Simulation summary

- PbSe2O5 (#14), -1.5% uniaxial strain along [010]: r2SCAN meta-GGA reciprocal of the direction-averaged inverse hole effective mass 1.534 m_e, elastic strain energy 1.009 meV atom⁻¹, applied uniaxial stress (σ > 0 for tension) -1.135 GPa
- CuZnAlP2 (#47): r2SCAN meta-GGA volume per atom 17.8 A^3/atom
- WSi3C4 (#156): SCAN (remark: doubtful: it includes the strain energy of another functional's geometry) heat of formation -0.04 eV per atom
- GdFeO3-type BiNiO3, +2% biaxial strain in the (001) plane: DFT (PBE) theoretical electronic band gap 0.00 eV [experimental value: unstrained BiNiO3 (triclinic distorted perovskite, P-1): band gap = 1.1 eV (powder, soft X-ray emission and absorption)]
- CsRbSnI6 (#216): optB88-vdW bulk elastic modulus 16 GPa
- Pd: DFT (PBEsol) electronic DOS in a window of about ±0.2 eV centered on the Fermi energy 2.138 states/eV per atom, average v_F 2.963 10⁵ m/s, shear modulus (VRH average) 52.65 GPa, VRH Young's modulus 145.5 GPa, C11 245.1 GPa, C12 185.0 GPa [experimental value: shear modulus = 46.15 GPa (cubic, 298 K), Young's modulus = 124 GPa (in tension), C11 = 227.1 GPa (single crystal, 300 K), C12 = 176 GPa (single crystal, 300 K)]
- B-type Y2O3: r2SCAN meta-GGA theoretical minimum direct band gap 4.811 eV [experimental value: Y2O3 (Ia-3): band gap = 5.6 eV (approximate value)]
- Pb2SSe (#166), +4.5% biaxial strain in the (0001) plane, other dimensions held: PET-MAD-S 1.6 (machine-learned potential) (remark: without LO-TO splitting) ω_max(Γ) 168 1/cm
- TiSi2C3 (#119): DFT-LDA theoretical electronic band gap 0.79 eV
- LaYAl2O6 (R32), at 8 GPa: HSE06@PBE theoretical electronic band gap 6.62 eV
- MnZnO2 (#26), -3% biaxial strain in the (001) plane, other dimensions held: DFT (PBE) (remark: doubtful) electronic DOS in a window of about ±0.2 eV centered on the Fermi energy 0.065 states/eV per atom, near-E_F spin polarization 74.71 %
- AgCu2Sn (#216), at 4 GPa: DFT (PBE) electronic DOS in a window of about ±0.2 eV centered on the Fermi energy 0.210 states/eV per atom, average v_F 12.60 10⁵ m/s